Calculated properties

- Tl3CuNb2Se12 (space group P21/c, #14): GGA-PBE (remark: it relaxed far from the starting structure) ΔEf -0.5 eV atom⁻¹
- K2Mn(SO4)2·2H2O (space group P-1, #2), on the r2SCAN+U structure: LC-ωPBE calculated Eg 11.5 eV
- face-centered cubic metallic lead: GGA-PBE longitudinal sound velocity 2.25 km/s, vT 1.01 km/s, Debye temp. 106 K; vs experimental value: longitudinal speed of sound = 1960 m/s, or 1.96 km/s (298 K, rolled), transverse speed of sound = 690 m/s, or 0.69 km/s (polycrystal, 293 K, isotropic, unbounded solid), Debye temperature = 105 K (compiled low-temperature limit)
- antifluorite magnesium stannide: r²SCAN+rVV10 incompressibility 47 GPa; vs experimental value: bulk modulus = 41.66 GPa (298 K, adiabatic)